{"formula": "hexagonal CdTe", "xc": "Stillinger-Weber (force field)", "volume [Å³/atom]": 34.4, "expt.": "CdTe (F-43m): volume 34.01 Å³/atom (diffraction)"}
{"formula": "MgCdS2", "sg": "P3m1, trigonal", "case": "+4.5% strain along [11-20], no Poisson relaxation", "xc": "HSE06@PBE", "calculated band gap [eV]": 2.65}
{"formula": "GeSi3O8", "sg": "Immm, orthorhombic", "case": "-4.5% strain along [010], no Poisson relaxation", "xc": "PBEsol", "uniaxial stress, positive in tension [GPa]": -32.43}
{"formula": "Sn2GeSiO8", "sg": "Cmm2, orthorhombic", "xc": "AM05", "hole mass (harmonic mean over directions) [m_e]": 1.565}
{"formula": "cubic BaCl2", "sg": "Fm-3m, cubic", "case": "+1% axial strain in the [001] direction", "xc": "PBE+D3(BJ)", "hole mass (harmonic mean over directions) [m_e]": 1.166, "energy relative to the unstrained cell [meV/atom]": 0.420, "uniaxial stress, positive in tension [GPa]": 0.413}
{"formula": "CsW3O9", "sg": "P6/mmm, hexagonal", "xc": "PBE", "volume [Å³/atom]": 14.4}
{"formula": "SrH4O3", "sg": "Pmc21", "case": "+1.6% biaxial strain in the (100) plane, other dimensions held", "xc": "PBE+D3(BJ)", "remark": "doubtful", "hole mass (harmonic mean over directions) [m_e]": 3.572}
{"formula": "Sb4Se3Te3", "case": "2D sheet, uniaxial strain of +1.5% parallel to the shortest primitive vector", "xc": "PBE", "lattice constant a [Å]": 4.256, "lattice constant b [Å]": 7.232, "mean distance to the nearest neighbour [Å]": 2.915, "height between the outermost atoms [Å]": 7.241, "shortest distance from Sb to its first shell of neighbours [Å]": 2.803, "longest distance from Sb to its first shell of neighbours [Å]": 3.161}
{"formula": "VCo2Ge", "sg": "Fm-3m", "case": "at 8 GPa", "xc": "WC", "density of states within about 0.2 eV of the Fermi level [states/eV per atom]": 1.169, "mean Fermi velocity [10⁵ m/s]": 1.690, "spin polarisation near the Fermi level [%]": 21.60, "largest spin moment on one atom [μB]": 0.957}
{"formula": "TaNbAsP", "sg": "Cm", "case": "-1.5% uniaxial strain along [010]", "xc": "PET-OMAD-S (machine-learned potential)", "energy relative to the unstrained cell [meV/atom]": 2.164, "uniaxial stress, positive in tension [GPa]": -2.910}
{"formula": "Cd2HgZnTe4", "sg": "Cm", "xc": "PET-OMat-S (machine-learned potential)", "lowest optical phonon at the zone centre (negative if imaginary) [cm⁻¹]": -55.80}
{"formula": "Pd3Co3Si2", "sg": "Pmmm, orthorhombic", "xc": "PBE", "net magnetic moment [μB/atom]": 0.40}